Computed values

HSE run on AlGa4BAs6 [P3m1, trigonal] finished: a = 3.915 angstrom, c = 19.28 angstrom, mass density = 4.973 g/cm3, mean NN distance = 2.355 angstrom, minimum distance from Ga to its nearest neighbors = 2.420 angstrom, largest Ga–ligand distance in the first coordination shell = 2.456 angstrom
PBEsol+SOC run on Fe3DyB2 [P6/mmm, hexagonal] (remark: doubtful: a reported test of magnetic order or of stability may not show what is said of it) finished: magnetic moment = 1.19 Bohr magnetons per atom
HSE run on OsLaRa2O6 [Fm-3m, cubic], biaxially strained by +3% in the (001) plane, cell otherwise fixed finished: magnetic moment = 0.30 Bohr magnetons per atom
r²SCAN run on Tl2PtF6 [P-3m1, trigonal] finished: elastic constant C33 = 42.86 GPa, elastic constant C44 = 12.57 GPa, polycrystalline Poisson's ratio ν (Hill average) = 0.345, longitudinal wave velocity of the polycrystalline aggregate = 2.505 km s⁻¹, speed of sound (shear waves, polycrystal) = 1.218 km s⁻¹, Debye temperature ΘD from the average sound velocity = 161.2 K
SOGGA11-X run on Si5Ge6C [P3m1, trigonal], ε_[0001] = +0.75%, uniaxial (remark: doubtful) finished: calculated Eg^dir = 1.019 eV
GGA-PBEsol run on BiScSe3 [P-1, triclinic] finished: hole eff. mass (directional harmonic avg.) = 0.396 m_e
r²SCAN run on Cu3Pt4 [I4/mmm, tetragonal] finished: V/N = 13.7 Å³/atom
PET-MAD-S 1.6 (machine-learned potential) run on Zn4Ca2SrBaSi4 [C2/m, monoclinic] finished: compression modulus = 53 GPa
HSE03+SOC run on SrCaPd2Al4Si2 [C2], +2.4% biaxial strain in the (100) plane, other dimensions held finished: near-Fermi-level density of states (DOS, window half-width ≈ 0.2 eV) = 0.249 states/eV per atom
PET-OMat-S (machine-learned potential) run on IrCr8 [I4/mmm, tetragonal], ε_[001] = +1.5%, uniaxial finished: V/N = 12.1 Å³/atom
rVV10 run on C20H14N2O2 [P-1, triclinic] finished: a = 7.299 angstrom, cell length b = 8.284 angstrom, c = 12.73 angstrom, mass density = 1.497 g/cm3, mean NN distance = 1.153 angstrom; vs observed: a = 7.473, b = 8.323, c = 13.124 Å (single crystal, 293 K, single-crystal X-ray diffraction, on the paper's own axes)
PBEsol+DMFT run on AlB2-type chromium diboride, (0001) biaxial strain, ε = +1% finished: long-time d-shell moment in the paramagnet (maximum over sites) = 0.755 μB, maximum instantaneous local moment of a d shell = 2.010 μB, effective mass enhancement = 1.794